First-principles data

Crystal  Symmetry  Case  Functional  Formation energy per atom [eV per atom]  lab value
PrAu₂Si₂  I4/mmm  -  r2SCAN  -0.7  -
AgBeF₃  Cmc2₁  -  r²SCAN+rVV10  -2.6  -
Na₂Th₂P₃F  R3m  -  r2SCAN  -1.6  -
ZrNbGe  I4/mmm  -  r2SCAN  -0.8  -
beta-lithium sodium sulfate  P31c  -  r2SCAN  -2.0  -
NdGaSb₂  I-42d  -  r2SCAN  -0.8  -
InRhF₆  R-3  -  r²SCAN+rVV10  -2.3  -
ScZr₂NbGa₂  P-3m1  -  r2SCAN  -0.5  -
gallium trichloride (GaCl₃)  C2/m  -  rev-vdW-DF2  -1.2  formation enthalpy = -525 kJ/mol (298 K, thermochemical tables)
Li₂NiN  P-3m1  -  r2SCAN  -0.4  -
Rb₃TbF₆  P2₁/c  -  r2SCAN  -3.6  -
Ti2O3(OH)2·2H2O  Cm  -  r²SCAN+rVV10  -1.9  -
MgIr2Ga  Fm-3m  -  r2SCAN  -0.5  -
Cs2CdPb4  C2  -  r²SCAN+rVV10  -0.2  -
PbAs₂Te₄  R-3m  -  r²SCAN+rVV10  -0.1  -
Si₂ClF₃  Cm  -  r²SCAN+rVV10  -2.2  -
Mg2ScTaO6  R-3  -  r²SCAN+rVV10  -3.3  -
Hg3Cl2  C2/m  -  r²SCAN+rVV10  -0.6  -
Cs4NaBiSe  R3m  -  HSE06  -0.7  -
MnGaH3  Pm-3m  -  r2SCAN  0.2  -
CsNbO₂F₂  P4/mmm  -  r²SCAN+rVV10  -3.1  -
Na₃AgHf₂O₆  C2/m  -  r2SCAN  -2.6  -
LiAgSn2Te3  R3m  -  r²SCAN+rVV10  -0.4  -
LaYAc₂Sb₂  P-4m2  -  PBEsol  -0.8  -
RuIrSb₂  P2₁/c  -  r2SCAN  -0.2  -
RbCl₅  P6₃/mmc  -  r²SCAN+rVV10  -0.9  -
Li5Mg2N3  R3m  -  r2SCAN  -0.6  -
barium dititanate (BaTi₂O₅)  Pnma  -  r²SCAN+rVV10  -3.4  -
Ge₇Si₅  P31m  -  r²SCAN+rVV10  0.0  -
Hg2MoO4·H2O  P-1  no spin  r²SCAN+rVV10  -1.3  -
Y₅Ru₂Ge  I4/mcm  -  r2SCAN  -0.5  -
NaAsTe₂  C2  -  r²SCAN+rVV10  -0.4  -